Formula  Symmetry  Functional  Remark  Result  experiment
Co2B  I4/mcm  PBE+D3  -  local spin moment on Co 1.00 μ_B  ordered moment = 0.76 μB (tetragonal I4/mcm, for Co, magnetization)
TbInO3  P63cm  vdW-DF3-opt2  -  cell parameter a 6.321 angstrom; c lattice constant 12.307 angstrom  a = 6.319, c = 12.295 Å (hexagonal YMnO3 type)
PtPb  P63/mmc  r²SCAN  -  formation energy per atom -0.3 eV per atom  formation enthalpy = -69.39 kJ/mol (high-temperature direct synthesis calorimetry)
Bi4GeTe7  P-3m1  B3LYP  it relaxed far from the starting structure  mean atomic volume 51 Å3/atom  -
α-Sr3(PO4)2  R-3m  HSE06+D3  -  c33 217 GPa; c44 50.9 GPa; c66 50.2 GPa  -
bixbyite-type Tm2S3  -  optB88-vdW  -  formation energy per atom -2.2 eV per atom  -
antifluorite Be2B  Fm-3m  BLYP  -  cell parameter a 4.586 angstrom  a = 4.661 Å (fluorite type)
Pb5Ge3O11  P3  PBE0  -  cell parameter a 10.363 angstrom; c lattice constant 10.816 angstrom  a = 10.229, c = 10.663 Å (298 K, diffraction)
Ru2CeSi2  I4/mmm  rVV10  -  isotropic modulus of rigidity 74.6 GPa; isotropic Young's modulus 190 GPa; Poisson's ratio of a randomly oriented polycrystal 0.275; c11 239 GPa; c12 128 GPa; c13 83.6 GPa  C11 = 214.5 GPa (tetragonal ThCr2Si2-type, 300 K, elastic constants reported in earlier work), C12 = 67 GPa (tetragonal ThCr2Si2-type, 300 K, elastic constants reported in earlier work), C13 = 80.6 GPa (tetragonal ThCr2Si2-type, 300 K, elastic constants reported in earlier work)
SnNb2C MAX phase  P6_3/mmc  PBE  -  c33 252 GPa; c44 95.5 GPa; c66 80.0 GPa  -
T′-CuNd2O4  -  r2SCAN0  4f levels left out  theoretical band-gap energy 3.9 eV  -
UB4  P4/mbm  SCAN  -  mean atomic volume 10 Å3/atom  volume = 9.96 Å³/atom (diffraction)